Simulation summary

Task: estimate the PBE result for GdYO$_{3}$ (space group P3m1, no. 156).
Answer: calculated band gap 3.22 eV

Task: estimate the LDA result for BaTaIr$_{6}$Si$_{4}$ (space group P6/mmm, no. 191) (remark: doubtful).
Answer: density of states within about 0.4 eV of the Fermi energy 0.558 states/eV per atom

Task: estimate the SevenNet-l3i5 (machine-learned potential) result for ZrNbO$_{4}$ (space group P2$_{1}$2$_{1}$2, no. 18).
Answer: lowest Γ-point phonon frequency excluding acoustic modes (imaginary reported as negative) -134.0 cm^-1

Experiment gives Mn3Ga (I4/mmm) an ordered moment of 2 μB (powder, for Mn, neutron diffraction).
Q: What does r²SCAN give for cubic Mn$_{3}$Ga (space group Fm-3m, no. 225)?
A: The density of states within about 0.2 eV of the Fermi energy is 0.452 states/eV per atom, the mean carrier speed at the Fermi energy is 2.878 10⁵ m/s and the highest spin moment of any atom is 3.366 μ_B.

Q: What does r²SCAN give for ordered Zr$_{1.5}$Ti$_{0.5}$O$_{3}$Se (space group Pm, no. 6)?
A: The calculated band gap is 1.22 eV.

Experimentally, unstrained TiSi (Pnma) has a band gap of 0 eV (metallic, no gap).
Q: What does PBE give for FeB-type titanium monosilicide (space group Pnma, no. 62) ((001) in-plane biaxial strain of -1.5%)?
A: The calculated band gap is 0.00 eV.

Task: estimate the PBEsol result for an atomically thin sheet of GaTe (gallium telluride) (uniaxial strain ε$_{yy}$ = +4%, y in-plane and ⊥ shortest lattice vector).
Answer: a 4.076 Å, lattice parameter b 24.29 Å, average nearest-neighbour interatomic distance 2.553 Å, thickness d from the bottommost to the topmost atom 5.295 Å, shortest Ga–neighbor distance in the first coordination shell 2.414 Å and first-shell Ga bond distance (max.) 2.707 Å

Q: What does r²SCAN give for ordered Cd$_{0.25}$Mg$_{0.75}$S$_{0.75}$Te$_{0.25}$ (space group P3m1, no. 156) ((0001) in-plane biaxial strain of -1%)?
A: The a is 4.144 Å, the c-axis length is 13.71 Å, the density is 3.331 g cm⁻³, the average nearest-neighbour interatomic distance is 2.499 Å, the shortest S–neighbor distance in the first coordination shell is 2.442 Å and the first-shell S bond distance (max.) is 2.552 Å.

Task: estimate the GLLB-SC result for Y$_{2}$O$_{3}$ (yttrium oxide) (space group R-3c, no. 167) ((0001) in-plane biaxial strain of +1.5%).
Answer: m$_{e}$* 0.50 m0

Q: What does MACE-MPA-0 (machine-learned potential) give for MnFe2Ni5 (space group C222) (+2% biaxial strain in the (001) plane)?
A: The volume per atom is 11.8 A^3/atom.

Q: What does SCAN give for Ba$_{3}$Mg$_{2}$Bi$_{3}$ (space group P-4m2, no. 115)?
A: The calculated band gap is 0.00 eV.

Task: estimate the PBE result for Hf4ZrC2N3 (space group Imm2) (+1% biaxial strain in the (001) plane).
Answer: first-shell Zr bond distance (max.) 2.378 Å and strain perpendicular to the (001) plane -0.538 %